First-principles data

Within PET-OMat-S (machine-learned potential), PtCo3 (space group Imm2) (remark: without LO-TO splitting) is found to have a highest zone-center phonon frequency of 270 cm⁻¹.
Hf4Pd3Au (space group Pm) was studied in MACE-MPA-0 (machine-learned potential) (remark: without LO-TO splitting), where its highest zone-center phonon frequency equals 154 cm⁻¹.
MgCd2SSe2 (space group Imm2) was studied in PBEsol (remark: without LO-TO splitting), where its highest zone-center phonon frequency equals 328 cm⁻¹.
Within PET-MAD-S 1.6 (machine-learned potential), Nb2Ga3 (space group P-1) (remark: without LO-TO splitting) is found to have a highest zone-center phonon frequency of 259 cm⁻¹.
Within PBEsol, magnesite (magnesium carbonate) (space group R-3c) (remark: without LO-TO splitting) is found to have a highest zone-center phonon frequency of 1448 cm⁻¹. In experiments on MgCO3 (R-3c), the highest zone-centre phonon is 1446 cm⁻¹ (single crystal, Raman).
Within SevenNet-0 (machine-learned potential), BaLaBiZrO6 (space group R3) (remark: without LO-TO splitting) is found to have a highest zone-center phonon frequency of 590 cm⁻¹.
MnCoAl (space group I4mm) was studied in PBEsol (remark: without LO-TO splitting), where its highest zone-center phonon frequency equals 357 cm⁻¹.
Within LDA, Pt2Pb3 (space group P-3m1) (remark: without LO-TO splitting) is found to have a highest zone-center phonon frequency of 123 cm⁻¹.
Within PBEsol, Co3Pb (space group Cmcm) (remark: without LO-TO splitting) is found to have a highest zone-center phonon frequency of 269 cm⁻¹.
AuSnSb (space group F-43m) was studied in PBEsol (remark: without LO-TO splitting), where its highest zone-center phonon frequency equals 101 cm⁻¹.
Within PET-OMAD-S (machine-learned potential), ZnPb2S2Se (space group C2) (remark: without LO-TO splitting) is found to have a highest zone-center phonon frequency of 262 cm⁻¹.
CsRb3Gd4O8 (space group R-3m) was studied in r2SCAN (remark: without LO-TO splitting), where its highest zone-center phonon frequency equals 496 cm⁻¹.